Compound  Symmetry  System  Functional  Remark  Result  experiment
Ta3NbPt intermetallic  Cm  -  PET-OMat-S (machine-learned potential)  -  compression modulus 198 GPa  -
chalcopyrite MgSiAs2  I-42d  -  SCAN+rVV10  doubtful: it includes the strain energy of another functional's geometry  enthalpy of formation -0.38 eV per atom  -
AlGaZnSeTe3  P1  -  DFT (r2SCAN)  -  m_e* 0.41 m0  -
BaLaPd2 intermetallic  P4/mmm  -  PET-MAD-S 1.6 (machine-learned potential)  -  compression modulus 48 GPa  -
Al3GaSb2As2  Pmm2  -  DFT-PBEsol  -  volume 25.8 Å³/atom  -
AgGe2P3  Cm  -  MACE-MPA-0 (machine-learned potential)  -  Γ-point frequency of the computational cell's topmost phonon branch 309.6 1/cm  -
CaBeSi (calcium beryllium silicide)  F-43m  -  PET-MAD-S 1.6+D3(BJ) (machine-learned potential)  -  volume 20.2 Å³/atom  -
YSe2 (yttrium selenide)  P4/nmm  -  DFT (r2SCAN)  -  a 4.070 Å; unit cell dimension c 8.304 Å; volumetric mass density 5.960 g cm⁻³; ⟨d_NN⟩ 2.936 Å; average bond length from Se to its 5 closest atoms 2.947 Å  a = 4.014, c = 8.267 Å (single crystal, single-crystal X-ray diffraction)
Ca2RhAgN (calcium rhodium silver nitride)  P4/mmm  -  DFT (LDA)  -  theoretical bandgap 0.00 eV  -
YHfP2 (yttrium hafnium phosphide)  R-3m  -  DFT-PBEsol  -  mean ρ_0 × λ over crystal directions 13.89 10⁻¹⁶ Ω m²; bulk resistivity × MFP, basal plane 13.80 10⁻¹⁶ Ω m²; c-axis resistivity scaling figure of merit (ρ_0λ) 14.08 10⁻¹⁶ Ω m²; Hill-averaged Poisson ratio 0.239; longitudinal wave velocity of the polycrystalline aggregate 5.623 km s⁻¹; polycrystalline shear wave velocity 3.292 km s⁻¹  -
Rb2Cs2OAt2  I4/mmm  -  SG4  -  volume 44.8 Å³/atom  -
TlAgGeF6  P312  -  DFT (r2SCAN)  -  lowest zone-center optical phonon frequency (negative if imaginary) -25.31 1/cm  -
Cd3HgSe4 (cadmium mercury selenide)  P-43m  -  PBEsol+D3(BJ)  -  volume 27.3 Å³/atom  -
C15 Cr2Ta  -  -  DFT (r2SCAN)  -  volume 13.6 Å³/atom  Cr2Ta (P63/mmc): volume = 14.11 Å³/atom (diffraction)
Sc3Sb2Se  P-3m1  -  DFT (r2SCAN)  -  enthalpy of formation -1.36 eV per atom  -
Zn3Cd2S2Se3  R3m  -  hybrid DFT (HSE06)  doubtful: it includes the strain energy of another functional's geometry  enthalpy of formation -0.80 eV per atom  -
LiBSiO4  I-4  -  hybrid DFT (HSE06)  -  enthalpy of formation -2.73 eV per atom  -
MgCd2HgS4 (magnesium cadmium mercury sulfide)  Pm  +2.4% axial strain along [001] at fixed cross-section  DFT-PBEsol  doubtful  relative permittivity ε_r (electronic contribution, averaged over directions) 6.304; polarization-averaged long-wavelength refractive index 2.511  -
Ru2Ni4AlGe5 (ruthenium nickel aluminum germanide)  I4/mmm  -  hybrid DFT (HSE06)  -  electronic density of states near the Fermi level (within about 0.4 eV) 0.221 states/eV per atom  -
Ba2SeH2  I4/mmm  -  DFT (LDA)  -  compression modulus 42 GPa  -
Sc4PdNi2Cu intermetallic  R-3m  [0001]–[1-100] shear strain: +4.5%  HSE12s  -  theoretical bandgap 0.00 eV  -
SnPtO4  P2/m  -  MGGAC  -  m_e* 0.36 m0  -
Cu2SiS3  Cmc21  -3% biaxial strain in the (001) plane  vdW-DF  without LO-TO splitting  highest optical phonon frequency at Γ 537 1/cm  -
ZnSc2In intermetallic  Pmmm  -  MACE-MPA-0 (machine-learned potential)  without LO-TO splitting  highest optical phonon frequency at Γ 190 1/cm  -